Crystal, Space group, System, experiment, Theory, Remark, Result
SnSe2O6, No. 14, -, -, SevenNet-0 (machine-learned potential), -, enthalpy of formation -1.1 eV/atom
Sn3SiS8, -, isolated sheet, -, GLLB-SC, -, theoretical largest energy gap near the Fermi level 2.275 eV; theoretical energy separation between the highest filled and lowest empty states 2.275 eV
CdSnO3 (cadmium metastannate), No. 155, "neutral V_{Sn}, 30-atom supercell, referenced to the pure elements", -, GGA-PBEsol, -, formation enthalpy 10.5 eV
beta-gallium(II) sulfide, No. 194, "isolated sheet, 1 ML", -, PBE0@PBE, -, electron affinity 3.2 eV
tetragonal Ba122, No. 139, "(100) face, d_slab = 11.7 Å", "BaFe2As2 (122-type iron arsenide, I4/mmm): work function 1.8 eV ((001) face, photoemission spectroscopy)", r2SCAN+rVV10, doubtful, E_vac − EF 3.8 eV
GaAlN2, P3m1, "(11-20) surface, 9.5 Å film", -, HSE06@PBE, -, electron affinity 3.2 eV
AlGaNP, No. 156, "Pb_{Ga}, 11.1% Pb-doped", -, GGA-PBEsol, -, theoretical energy separation between the highest filled and lowest empty states 0.000 eV
PbSnGe2Se4, No. 6, "neutral Cu_{i}, 32-atom supercell, referenced to the pure elements", -, r2SCAN+rVV10, doubtful: it includes the strain energy of another functional's geometry, formation enthalpy 0.8 eV